Task: estimate the HSE06+D3(BJ) result for C28H22O2S4 (space group P21/c) (at 1 GPa).
Answer: theoretical band-gap energy 1.63 eV

Q: What does DFT-PBEsol give for Mg$_{2}$GeSiO$_{6}$ (space group No. 9) (+1.2% [001] uniaxial strain)?
A: The theoretical band-gap energy is 3.26 eV.

Q: What does BLYP give for YAgAl (space group Imm2)?
A: The theoretical band-gap energy is 0.00 eV.

Q: What does DFT (r2SCAN) give for Pt$_{4}$Co$_{2}$PdNi (space group No. 38)?
A: The theoretical band-gap energy is 0.00 eV.

Q: What does DD-PBE0 give for PbCd$_{3}$S$_{2}$Se$_{2}$ (space group No. 160)?
A: The theoretical band-gap energy is 1.82 eV.

Task: estimate the DFT (LDA) result for CrAl (space group No. 129).
Answer: theoretical band-gap energy 0.00 eV

Task: estimate the hybrid DFT (HSE06) result for Co$_{2}$Ni$_{2}$CuRu$_{2}$ (space group No. 6).
Answer: theoretical band-gap energy 0.00 eV

Task: estimate the BEEF-vdW result for Mo$_{5}$Ru$_{2}$ (space group No. 12).
Answer: theoretical band-gap energy 0.00 eV

Q: What does hybrid DFT (HSE06) give for HgMoIr$_{2}$ (space group No. 123)?
A: The theoretical band-gap energy is 0.00 eV.

Q: What does BLYP give for TiW$_{4}$Si$_{3}$C$_{8}$ (space group No. 156)?
A: The theoretical band-gap energy is 0.00 eV.

Q: What does HSE12+SOC give for HfCdMg$_{2}$ (space group No. 123) (keeping the TiCdMg$_{2}$ lattice)?
A: The theoretical band-gap energy is 0.00 eV.

Q: What does DFT (r2SCAN) give for TaCr2 (space group Fd-3m)?
A: The theoretical band-gap energy is 0.00 eV.

Task: estimate the DFT-PBEsol result for TaNb$_{3}$As$_{2}$P$_{2}$ (space group No. 5) (+4.5% (001) biaxial strain, out-of-plane dimension fixed).
Answer: theoretical band-gap energy 0.00 eV

Task: estimate the DFT (r2SCAN) result for AgInSe2 (space group R-3m) (+3.6% shear strain between [0001] and [11-20]).
Answer: theoretical band-gap energy 0.00 eV
As measured, unstrained AgInSe2 (chalcopyrite, I-42d) has a band gap of 1.23 eV (100 K, optical absorption).

Q: What does HISS give for Pt$_{8}$Li (space group No. 139) (keeping the Pt$_{8}$Cu lattice)?
A: The theoretical band-gap energy is 0.00 eV.

Q: What does hybrid DFT (HSE06) give for Gd3SbO3 (space group C2/m) (at 5 GPa) (remark: not the ground state)?
A: The theoretical band-gap energy is 0.85 eV.

Q: What does hybrid DFT (HSE06) give for HfZr$_{2}$Pt$_{4}$Bi$_{4}$ (space group No. 121) (+2.25% [100]/[001] shear strain)?
A: The theoretical band-gap energy is 0.62 eV.

Task: estimate the DFT (r2SCAN) result for Al2CoCu2 (space group I4/mmm).
Answer: theoretical band-gap energy 0.00 eV

Q: What does HSE06+D3 give for mercuric selenide (space group No. 62)?
A: The theoretical band-gap energy is 2.05 eV.
When HgSe (F-43m) is measured, the band gap is 0.0 eV (zero-gap material).

Q: What does hybrid DFT (HSE06) give for HfTaGe (space group No. 139)?
A: The theoretical band-gap energy is 0.00 eV.

Q: What does hybrid DFT (HSE06) give for Hf2NbMo3 (space group R-3m)?
A: The theoretical band-gap energy is 0.00 eV.

Task: estimate the DFT (LDA) result for TaWN (space group P4/nmm).
Answer: theoretical band-gap energy 0.00 eV

Task: estimate the OFR2 result for FeGaAl (space group No. 107) (at 2 GPa) (remark: doubtful: the gap is so narrow that the bands may be crossed or inverted).
Answer: theoretical band-gap energy 0.10 eV

Task: estimate the PBEsol0 result for lithium tantalate (space group No. 62) (at 3 GPa).
Answer: theoretical band-gap energy 4.97 eV
Experimentally, LiTaO3 (R3c) at ambient pressure has a band gap of 4.71 eV (UV absorption edge).